DFT results

We ran HSEsol on a (112̄0) slab of ordered Sn₀.₂₅Si₀.₇₅ (R3m) (H-terminated 6.1 Å slab) and found that its calculated E_g (direct) is 2.028 eV.
When the (110) surface of Na3Li3Cl4I2 (P2/m) (6.9 Å film) is calculated with HSE06@PBE, the calculated E_g (direct) is 5.057 eV.
When a (112̄0) slab of YNaOS (P3m1) (slab thickness = 4.2 Å) is calculated with HSE06@PBE, the calculated E_g (direct) is 3.960 eV.
We ran HSE06@PBE on a (112̄0) slab of layered LiNbO₂ (slab thickness = 7.2 Å) and found that its calculated E_g (direct) is 0.824 eV.
When a sheet of Cd3HgCl5Br3 (Cm) (2 layers) is calculated with DFT (LDA), the calculated E_g (direct) is 2.427 eV.
We ran DFT (r2SCAN) on InGa2PAs2 (P3m1) and found that its calculated E_g (direct) is 0.516 eV.
We ran HSE06@PBE on In2Si2O7 (C2/m) and found that its calculated E_g (direct) is 4.696 eV.
When the (0001) surface of SnO2 (P3221) (10.6 Å film) is calculated with WC, the calculated E_g (direct) is 1.731 eV. In experiments on bulk SnO2 (rutile, P42/mnm), the band gap is 3.8 eV (powder, UV-vis-NIR diffuse reflectance).
We ran PBE0@PBE on InAl2P2As (P3m1) and found that its calculated E_g (direct) is 3.152 eV.
We ran PBEsol+D3(BJ) on a (112̄0) slab of ordered Mg₀.₂₅Zn₀.₇₅O (P3m1) (slab thickness = 6.5 Å) and found that its calculated E_g (direct) is 1.791 eV. Experimentally, Mg0.25Zn0.75O (alloy, wurtzite, P63mc) has a band gap of 3.8 eV (film, 300 K, optical absorption).
We ran hybrid DFT (HSE06) on GaAlInP₃ (P3m1) and found that its calculated E_g (direct) is 2.002 eV.
When a (001) slab of pyrite-type ZnS₂ (slab thickness = 12.0 Å) is calculated with DFT (LDA), the calculated E_g (direct) is 1.706 eV.
When a sheet of Ga2TeSe (P3m1) (1 layer) is calculated with PBEsol+D3(BJ), the calculated E_g (direct) is 1.282 eV. Experimentally, GaTe0.5Se0.5 (alloy, monoclinic, C2/m) has a band gap of 1.8 eV (nanostructure, photoluminescence).
We ran PBE0@PBE on a (010) slab of ordered GeS₀.₅Te₀.₅ (Cm) (slab thickness = 4.0 Å) and found that its calculated E_g (direct) is 2.200 eV.
We ran HSE06@PBE on SnCdSSe (R3m) (remark: doubtful: the step to a band edge, which was taken from another method's bands, may not hold here) and found that its calculated E_g (direct) is 0.716 eV.
We ran PBE+D3(BJ) on a sheet of ZrPtSe4 (P2/m) (3 layers) (remark: doubtful: the cells may differ in a second way, such as a distortion that only some of them made, so their differences needn't come from the stated change) and found that its calculated E_g (direct) is 0.534 eV.